Calculated properties

Compound & Space group & System & lab value & Theory & Remark & Calculated band gap [eV] \\
\hline
ScPdCu$_{4}$ & F-43m & - & - & hybrid DFT (HSE06) & - & 0.00 \\
CaRuGa$_{2}$(11-20) slab & R-3m & 10.5 Å thin film & - & TM & - & 0.00 \\
Ni$_{5}$O$_{8}$(100) slab & C2/m & 9.0 Å thin film & - & hybrid DFT (HSE06) & not the ground state & 2.12 \\
Sr$_{2}$TcO$_{4}$ & I4/mmm & - & - & HLE17 & - & 0.00 \\
Zr$_{2}$Ti$_{4}$MoN$_{7}$ & C2/m & - & - & hybrid DFT (HSE06) & - & 0.00 \\
Mg$_{5}$CdS$_{6}$ & - & thin (010)-oriented layer, approx. thickness: 11 Å, orientation: {110} (parent cubic basis), substitution: Se for outermost S & - & HSE12s & - & 1.81 \\
BeZnTe2 & P3m1 & (11-20) surface, 6.2 Å film & - & HSE12s & - & 2.52 \\
Ti$_{3}$C$_{2}$O(010) slab & C2/m & 9.1 Å thin film & - & HISS & - & 0.00 \\
TaSiC$_{2}$ & Cm & - & - & HSEsol & - & 0.00 \\
CuIrS$_{2}$(11-20) slab & R-3m & 7.1 Å thin film & - & HSE12s & - & 1.18 \\
Ag$_{2}$GeS$_{3}$ & Cc & - & Ag2GeS3 (Cmc21): band gap = 2.04 eV (powder, UV-vis diffuse reflectance) & HSEsol & - & 1.45 \\
SnGe$_{4}$Se$_{2}$Te$_{3}$(11-20) slab & R3m & 6.2 Å thin film & - & hybrid DFT (HSE06) & doubtful: the cell's symmetry or starting geometry may have kept it from a lower structure & 1.01 \\
InGaBi$_{2}$ & - & thin (110)-oriented layer, roughly 13 angstroms thick, using the ordered phase's crystallographic axes, outermost bismuth atoms replaced by antimony & - & HSE03 & - & 0.00 \\
Ag4ZnIn2 & C2/m & (100) surface, 5.8 Å film & - & hybrid DFT (HSE06) & - & 0.00 \\
K$_{2}$Li$_{2}$ThS$_{4}$(010) slab & C2/m & 6.2 Å thin film & - & GAM & - & 1.27 \\
SrCa$_{4}$S$_{5}$(100) slab & C2/m & 11.6 Å thin film & - & HISS & - & 2.54 \\
Co$_{3}$Cu(11-20) slab & R-3m & 3.7 Å thin film & - & HISS & - & 0.00 \\
AuCu$_{2}$Zn & - & thin (100)-oriented layer, slab thickness of about 8 Å & - & hybrid DFT (HSE06) & - & 0.00 \\
Sc2S3 & C2/c & - & Sc2S3 (Fddd): band gap = 2.53 eV (powder, diffuse reflection spectroscopy) & hybrid DFT (HSE06) & - & 1.94 \\
GeS & P6$_{3}$mc & - & GeS (phase not stated): band gap = 1.65 eV (direct) & HISS & - & 0.50 \\
Fe13Si2 & C2/m & - & - & WC & - & 0.00 \\
HfTe & P4/nmm & 2D sheet, layer number N = 1 & - & rVV10 & - & 0.00 \\
ScAu$_{2}$Zn$_{2}$Ga(11-20) slab & P-3m1 & 8.9 Å thin film & - & HISS & - & 0.00 \\
SrPd$_{2}$Sb$_{2}$ & - & thin (100)-oriented layer, approx. thickness 14 Å, Pt instead of the outermost Pd & - & hybrid DFT (HSE06) & - & 0.00 \\